Computed values

Cs4Au2SbAs (space group Amm2) | DFT-HSE06 | theoretical minimum vertical band gap: 1.638 eV | hole eff. mass (directional harmonic avg.): 1.106 mₑ | Hill shear modulus: 4.77 GPa | VRH Young's modulus: 12.92 GPa | Poisson's ratio (Voigt–Reuss–Hill average): 0.353 | isotropic aggregate VP: 1.911 km s⁻¹
Cd5S3Se2 (space group I-4m2), +1% uniaxial strain along [001] | DD-RSH-CAM | theoretical minimum vertical band gap: 2.138 eV
Cd2SnSiP4 (space group I-4), ε_biax = -1.2% in the (110) plane | DFT-HSE06 | theoretical minimum vertical band gap: 2.047 eV
MoCl6 (space group P-31m), 1 GPa | PBE0 | theoretical minimum vertical band gap: 2.574 eV
1T-tin diselenide, shear strain of +2.25% between the [11-20] and [0001] directions | r2SCAN+D3(BJ) | theoretical minimum vertical band gap: 1.466 eV; vs experiment: unstrained SnSe2 (P-3m1): smallest direct gap = 1.62 eV (optical measurement)
SrCaZnAs2 (space group Cmc2_1) | DD-r2SCANH | theoretical minimum vertical band gap: 1.664 eV
ZrSn2S4Se2 (space group P3m1), uniaxially strained by +1.5% along [11-20] | DD-RSH-CAM | theoretical minimum vertical band gap: 2.175 eV
ScAl3N4 (space group Amm2) | DD-r2SCANH | theoretical minimum vertical band gap: 4.996 eV